First-principles data

cadmium zinc selenide (Cd2ZnSe3) (Cmc21, #36), light: lamp, lifetime: 1, gap: HSE06, bands: semilocal | HSE06, with r²SCAN's spin-orbit correction | calculated absorber band gap in the cell: 1.66 eV; vs experiment: Cd2ZnSe3 (alloy, P63mc): band gap 1.99 eV (295 K, photoluminescence)
magnesium manganese nitride (MgMnN2) (R-3m, #166) | DFT (r2SCAN) | B0: 218 GPa